Simulation summary

At the DFT (r2SCAN) level, orthorhombic HfPd5 (Cmmm, #65) shows a magnetic moment per atom of 0.00 μ_B/atom. At the DFT (r2SCAN) level, trigonal RbBa7Ru16O48 (P-31m, #162) shows a volume per atom of 15.0 A^3/atom. At the r2SCAN+rVV10 level, SrBi2Ta2O9 (I4/mmm) shows a volume per atom of 13.3 A^3/atom. Measurements on it find a volume of 13.85 Å³/atom (diffraction). According to DFT (r2SCAN), monoclinic K2GeTe3 (C2/m, #12) has a magnetic moment per atom of 0.00 μ_B/atom. At the DFT (r2SCAN) level, hexagonal ScHf2B6 (P6/mmm, #191) shows an enthalpy of formation of -1.03 eV atom⁻¹. At the DFT (r2SCAN) level, L12 TaCo3 (Pm-3m) shows a shear modulus of 91 GPa and a tensile modulus of 244 GPa. According to RPBE, the (001) surface plane of monoclinic BaAu11Zn (C2/m, #12) (remark: on the BaAu2 side of (001), C next to Au, O to Au and Ba) has an activation barrier E_a for CO(ads) dissociation calculated with the RPBE functional of 3.88 eV, a RPBE energy barrier for dissociative chemisorption of CO(g) of 3.55 eV, an E_ads(dissociated CO, adjacent fragments, RPBE) of 3.06 eV and a RPBE transition-state energy for CO dissociation of 3.549 eV. At the r2SCAN+rVV10 level, trigonal SnTe5 (P-3m1, #164) shows an enthalpy of formation of -0.04 eV atom⁻¹. According to DFT (r2SCAN), forsterite (Mg2SiO4) (Pnma) has an enthalpy of formation of -3.09 eV atom⁻¹. Measurements on Mg2SiO4 (Pnma) find a formation enthalpy of -2174 kJ/mol (298 K). At the r2SCAN, from the Fermi surface level, hexagonal Y5MgAl3 (P63/mcm, #193) shows an average unscreened plasma frequency of 2.17 eV. According to DFT (r2SCAN), tetragonal ordered CuIn0.5Ga0.5Te2 (I-4, #82) has a minimum anti-site pair energy of 0.01 eV. According to hybrid DFT (HSE06), monoclinic NaCr3O8 (C2/m, #12) has a largest atomic magnetic moment of 2.38 μB, a magnetic polarization J of 0.00 T and an energy advantage of parallel spin alignment over the best alternative arrangement of -5 meV per magnetic atom. According to RPBE, Zr2Zn (I4/mmm) (remark: −0.62 eV on another face) has an E_ads(H) from RPBE of -0.83 eV. According to DFT (r2SCAN), tetragonal Pt8Sn (I4/mmm, #139) has a volume per atom of 15.7 A^3/atom. According to PBE0, CrHf7Zr8O32 (I-42m) has a theoretical electronic band gap of 4.86 eV. According to DFT (r2SCAN), cubic IrPt7 (Fm-3m, #225) has a magnetic moment per atom of 0.00 μ_B/atom. According to DFT (r2SCAN), the (11-23) surface plane of hexagonal CaLaIn (P63/mmc, #194) has an E_vac − E_F of 2.94 eV. At the hybrid DFT (HSE06) level, AlTaCl8 (Cmcm) shows a theoretical smallest direct band-gap energy E_g,dir of 3.92 eV and a theoretical SOC-corrected band gap of 3.84 eV. At the HSE06+D3 level, tetragonal ordered ZnSe0.2S0.8 (I-4m2, #119) shows a theoretical electronic band gap of 3.14 eV. According to hybrid DFT (HSE06), Ba2SiTe2S2 (P21/m) has a theoretical smallest direct band-gap energy E_g,dir of 2.55 eV and a theoretical SOC-corrected band gap of 2.16 eV. At the DFT (r2SCAN) level, monoclinic Pb3GeS4 (Pm, #6) shows a bulk elastic modulus of 30 GPa. According to DFT (r2SCAN), the (11-20) surface of LaMoGe3 (P63/mmc) has an E_surf of 1.12 J/m². According to HSE06 with spin-orbit coupling, Sc3InS6 (R3) has a theoretical electronic band gap of 2.37 eV. At the DFT (r2SCAN) level, tetragonal PaZnGe2 (P4/mmm, #123) shows an average energy of a set of vacancies of 1.31 eV.